Computed values

formula  symmetry  system  method  remark  theoretical lowest direct band-gap energy E<sub>dir</sub> [eV]  lab value
γ-InSe  R3m  sheet, 1 layer  DFT-HSE06  -  2.510  bulk InSe (rhombohedral, R3m): smallest direct gap 1.35 eV
In2GaAsP2  Cc  (010) surface, 6.2 Å film  DFT-r2SCAN  -  1.149  -
rhombohedral AgLi₃PCl (11-20)  R3m, rhombohedral  14.2 Å film  DFT-PBEsol  -  1.560  -
barium zinc fluoride  Cmc2<sub>1</sub>, orthorhombic  (110) slab, 12.1 Å film  PBE0@PBE  -  7.774  -
InGaSb2  P3m1  (11-20) surface, 6.7 Å film  DFT-PBE  -  0.934  bulk Ga0.5In0.5Sb (alloy, F-43m): band gap 0.43 eV
PbSe  -  (001) film, about 9 Å thick  MS2  -  0.915  -
Cs<sub>4</sub>PBr  R-3m, rhombohedral  (11-20) slab, 6.2 Å film  DFT-r2SCAN  -  0.320  -
Cd<sub>2</sub>ZnTe<sub>3</sub>  P3m1, trigonal  (11-20) slab, 6.8 Å film  HSE06@PBE  -  2.200  -
AgScS<sub>2</sub>  R3m, rhombohedral  (11-20) slab, 5.6 Å film  GLLB-SC  -  3.464  -
lutetium disilicate  C2/m, monoclinic  -  DFT-HSE06  -  6.535  optical gap 7.15 eV (10 K, exciton peak in synchrotron VUV luminescence excitation)
ordered Ga<sub>0.5</sub>Al<sub>0.5</sub>N  Cm, monoclinic  -  PBE+D3  -  2.820  -
Ge<sub>5</sub>Si  Imm2, orthorhombic  (010) slab, 12.1 Å film, hydrogen-capped  HSE06@PBE  -  1.548  -
Sb2Se3  Pnma  sheet, 1 layer  HSE06@PBE  -  1.330  bulk Sb2Se3 (orthorhombic, Pnma): smallest direct gap 1.17 eV (298 K)
ordered Ga<sub>1.5</sub>Al<sub>1.5</sub>As<sub>1.5</sub>Sb<sub>0.5</sub>Bi  Cm, monoclinic  (010) slab, 12.8 Å film  DFT (LDA)  -  0.729  -
delta-gallium monoselenide  -  nanosheet, 1 layer  PBE+D3  -  2.287  GaSe (P63mc): band gap 3.5 eV (film, 1 layer, 77 K, scanning tunnelling spectroscopy)
SnPb<sub>2</sub>S<sub>3</sub>  I4/mmm, tetragonal  -  DFT-r2SCAN  -  0.235  -
rutile tin(IV) oxide  P4<sub>2</sub>/mnm, tetragonal  (100) slab, 11.9 Å film  DFT (LDA)  -  1.287  bulk SnO2 (P42/mnm): band gap 3.6 eV (bulk)
Si<sub>3</sub>H  -  nanosheet  DFT-HSE06  -  2.629  -
HfSn<sub>3</sub>O<sub>8</sub>  Cmmm, orthorhombic  -  DFT-r2SCAN  -  2.275  -
zirconium orthogermanate  I-4m2, tetragonal  (100) slab, 7.7 Å film  r²SCAN+rVV10  -  3.503  -
GST-124  R3m, rhombohedral  -  DFT-HSE06  -  0.407  -
GaBSb<sub>2</sub>  R3m, rhombohedral  (11-20) slab, 4.0 Å film  DFT-PBEsol  -  1.094  -
FePdSi<sub>2</sub>  P2<sub>1</sub>, monoclinic  (001) slab, 4.7 Å film  DFT (LDA)  doubtful  0.307  -
CdHgSSe  R3m  (11-20) surface, 4.2 Å film  HSEsol  -  2.387  -